Calculated properties

TaIrAgAl [F-43m] was studied in DFT (r2SCAN), where its volume equals 15.9 Å^3/atom. Within CHGNet 0.3.0 (machine-learned potential), h-TiAl2 (at 6 GPa) is found to have a volume of 15.2 Å^3/atom. Measurements on TiAl2 (Cmmm) at ambient pressure find a volume of 16.09 Å³/atom (diffraction). C30H12O4 [P-1] was studied in r2SCAN+rVV10, where its volume equals 9.4 Å^3/atom. In the lab, it shows a volume of 9.88 Å³/atom (298 K, diffraction). Within SevenNet-l3i5 (machine-learned potential), BaAl2B2O7 [Cmcm] is found to have a volume of 12.4 Å^3/atom. Within SevenNet-l3i5 (machine-learned potential), Ta5Nb [P-3m1] (under uniaxial strain of +0.75% in the [0001] direction) is found to have a volume of 18.3 Å^3/atom. Ta3B2 [P4/mbm] (under uniaxial strain of +1.5% in the [100] direction) was studied in DFT-PBEsol, where its volume equals 12.5 Å^3/atom. Within MACE-MPA-0 (machine-learned potential), LaScO3 [Imma] is found to have a volume of 13.5 Å^3/atom. Measurements on LaScO3 (Pnma) find a volume of 13.31 Å³/atom (diffraction). PdCoPt4 [Pmmm] was studied in EAM (force field), where its volume equals 14.2 Å^3/atom.